| compound | symmetry | case | method | remark | result | experimental value |
|---|---|---|---|---|---|---|
| SrAuAl4Ge2 | No. 166 | - | r2SCAN | - | net spin moment 0.00 μ_B/atom | - |
| epsilon-FeSi | P213 | - | r2SCANh | - | atomic volume 11.1 A^3/atom | - |
| BaGdCl5 | No. 15 | - | an estimate of Ce³⁺'s light (r2SCAN+U ΔSCF and a learned potential's force constants, scaled to measurement) | - | predicted energy of the 5d–4f luminescence of Ce³⁺ 3.43 eV | - |
| LaCoO3 | Pnma | - | r2SCAN | - | E_f -2.54 eV/atom | LaCoO3 (R-3c): formation enthalpy = -1232 kJ/mol (powder, 298.15 K, acid solution calorimetry) |
| Mg2NbN3 | C2/c | - | HSE06 | - | E_f -1.09 eV/atom | - |
| LaNi2AsO6 | P1 | - | r2SCAN+U+rVV10 | - | E_f -1.92 eV/atom | - |
| PbTbCuSe3 | No. 62 | - | HSE06 | 4f levels left out | calculated Eg (direct) 2.14 eV; calculated E_gap with SO coupling 1.77 eV | - |
| (100) SrMg4In8 surface | No. 139 | - | r2SCAN | on the SrIn4 side of (100), next to In and Sr | activation barrier Ea for H2(ads) dissociation calculated with the r2SCAN functional 1.02 eV; ΔE‡_diss from H2(g) (r²SCAN) 0.931 eV; r2SCAN energy of H2 fragments coadsorbed on neighboring sites 0.74 eV; transition-state energy ETS for dissociative adsorption of H2 (r²SCAN) 0.93 eV | - |
| skippenite (Bi2TeSe2) | No. 166 | - | G₀W₀@r2SCAN (with r2SCAN's spin-orbit coupling added) | - | calculated direct bandgap Eg,dir (G0W0 with SOC) 0.23 eV; lowest direct bandgap relative to the fundamental bandgap (one-shot GW with spin-orbit interaction) 0.00 eV | - |
| SrCa(CO3)2 | No. 26 | - | r2SCAN+rVV10 | - | net spin moment 0.00 μ_B/atom | - |
| Dy2MgTiO6 | No. 14 | - | r2SCAN | - | shear modulus 99 GPa; Young's modulus E 251 GPa | - |
| Mg2TaN3 | No. 36 | start: r²SCAN | G₀W₀@r2SCAN | - | lowest direct QP gap from one-shot GW starting from r2SCAN 4.89 eV; smallest vertical gap minus band gap by single-shot GW on r2SCAN orbitals 0.20 eV | - |
| B20 RuGe | P213 | - | r2SCAN | - | atomic volume 14.3 A^3/atom | - |
| AgPSe | No. 62 | - | HSE06 | - | calculated energy band gap 0.00 eV | - |
| Zn16HfTi7O32 | C2 | - | r2SCANh | - | calculated energy band gap 3.84 eV | - |
| lanarkite-type dilead molybdate | - | - | DD-RSH-CAM with spin-orbit coupling | - | calculated energy band gap 4.58 eV | band gap = 4.25 eV (single crystal, optical absorption edge) |
| Bi2ZnO4 | No. 12 | - | r2SCAN+rVV10 | - | bulk elastic modulus 71 GPa | - |
| Fe3PdSb8 | No. 10 | - | r2SCAN | the magnetic order is undecided | highest magnetic moment on any atom 2.02 μ_B; saturation magnetic polarisation Js 0.00 T; abs(P(EF)) 0.00 %; ferromagnetic stabilization energy relative to the lowest competing magnetic order -19 meV per magnetic atom | - |
| (110) Y2HfO5 surface | No. 63 | - | the study of adsorption in HSE06+D4 (starting from r2SCAN's structures) | - | adsorption energy ΔE_F calculated with HSE06+D4 1.045 eV | - |
| Y3InN | No. 63 | - | r2SCAN | - | E_f -1.07 eV/atom | - |
| (110) Hf4CoBi2 surface | No. 140 | - | the study of adsorption in HSE06 (starting from r2SCAN's structures) | - | E_ads(O) from HSE06 -2.816 eV | - |
| L10 CuAu | P4/mmm | (101) surface | RPBE | - | ΔE_H (RPBE) 0.19 eV; OH adsorption energy using the revised PBE functional of Hammer, Hansen and Nørskov 0.78 eV; RPBE-calculated ΔE_ads(H) − ΔE_ads(OH) -0.59 eV | - |
| ScHf3N4 | No. 221 | Si in dilute solid solution | r2SCAN | - | solution energy of Si on the N site 2.73 eV; heat of solution of silicon on the nitrogen sublattice at the solubility limit 4.08 eV; relaxation volume of Si on the N site 14.0 Å^3 | - |
| CCl2F2 | Fdd2 | - | HSE06 | - | calculated Eg (direct) 7.27 eV | - |
| V5Al2C3 | R-3m | (0001) surface | r2SCAN | - | specific surface energy 2.42 J m⁻² | - |
| Sc2Hf3N4 | No. 12 | - | r2SCAN | - | atomic volume 12.8 A^3/atom | - |
| Ba6Si2O | P21/c | - | HSE06 | - | calculated Eg (direct) 0.33 eV | - |
| Cu4Sn7S16 | No. 160 | - | r2SCAN+rVV10 | - | E_f -0.48 eV/atom | - |
| In2SeS2 | No. 109 | - | HSE06 | - | net spin moment 0.00 μ_B/atom | - |
| Dy2AsS | No. 59 | - | r2SCAN+rVV10 | - | bulk elastic modulus 95 GPa | - |
| Ta5Ge3 | I4/mcm | (101) surface | r2SCAN | - | specific surface energy 2.34 J m⁻² | - |
| CeNi3Zn2 | P6/mmm | - | r2SCAN+rVV10 | - | atomic volume 14.7 A^3/atom | - |